DFT results

| Formula | Space group | Functional | Atomic volume [A^3/atom] | measured |
|---|---|---|---|---|
| Nb₂HfB₄ | Immm, #71 | r2SCAN meta-GGA | 11 | - |
| CdYCsSe₃ | Cmcm, #63 | r²SCAN+rVV10 | 31 | volume = 30.91 Å³/atom (153 K, diffraction) |
| CaAg2Se2 | P-3m1 | r²SCANh | 23 | - |
| CuC₆O₂NH₄ | Fdd2, #43 | r²SCAN+rVV10 | 10 | volume = 11.05 Å³/atom (296 K, diffraction) |
| InLa₃Te₂ | Immm, #71 | r2SCAN meta-GGA | 35 | - |
| Na₄OBr₂ | I4/mmm, #139 | r²SCAN+rVV10 | 21 | volume = 21.77 Å³/atom (diffraction) |
| Sr3In2UO9 | P21/c | r2SCAN meta-GGA | 14 | - |
| ZnSr₄Si₃ | Pmm2, #25 | r2SCAN meta-GGA | 29 | - |